Computed values

compound	space group	case	measured	functional	remark	result
WS₂	-	ultrathin sheet, in-plane strain: +2%, biaxial	-	HSE06@PBE	-	calculated smallest direct gap 2.050 eV
beta-Sn₃N₄	No. 176	uniaxially strained by +0.75% along [11-20]	-	MACE-MPA-0 (machine-learned potential)	-	volume 17.1 Å³ per atom
CaCsI₂Br	No. 47	biaxial ε∥ = +1%, (001) plane	-	PET-OMat-S (machine-learned potential)	-	energy relative to the unstrained cell 0.875 meV/atom; mean in-plane stress, positive in tension 0.311 GPa
Ag₃As	No. 25	biaxial ε∥ = -1%, (001) plane	-	GGA-PBEsol	-	density of states within about 0.2 eV of the Fermi level 0.305 states/eV per atom; mean Fermi velocity 7.627 10⁵ m/s; energy relative to the unstrained cell 1.320 meV/atom; mean in-plane stress, positive in tension -1.121 GPa
MgCdCu4O6	Cm	-	-	CHGNet 0.3.0 (machine-learned potential)	-	volume 12.5 Å³ per atom
HoAuSn	F-43m	+1% biaxial strain in the (001) plane	unstrained HoAuSn (F-43m): volume = 24.22 Å³/atom (diffraction)	GGA-PBEsol	-	volume 25.0 Å³ per atom
Ru₂LaKO₆	No. 121	biaxial ε∥ = +0.75%, (001) plane	-	GGA-PBEsol	-	calculated band gap 0.00 eV
AlCaLiAs₂	No. 47	-	-	PET-OMat-S (machine-learned potential)	-	shear modulus (Hill average) 12.27 GPa; Young's modulus (Hill average) 32.99 GPa; Poisson's ratio (Hill average) 0.344; longitudinal speed of sound in a polycrystal 4.326 km/s; transverse speed of sound in a polycrystal 2.109 km/s; elastic Debye temperature 235.3 K
Al₅Ag₃	No. 123	-	-	PET-OMAD-S (machine-learned potential)	-	bulk modulus 93 GPa
SnPbO₃	No. 155	-	-	PBE+D3	doubtful: it includes the strain energy of another functional's geometry	formation energy -1.25 eV per atom
rutile SnO2	P42/mnm	+1.6% biaxial strain in the (001) plane, other dimensions held	unstrained SnO2 (P42/mnm): band gap = 3.6 eV (300 K, optical)	HSE06@PBE	-	calculated smallest direct gap 2.530 eV
rock salt HfN	-	-	volume = 11.53 Å³/atom (diffraction)	DFT-LDA	-	volume 11.1 Å³ per atom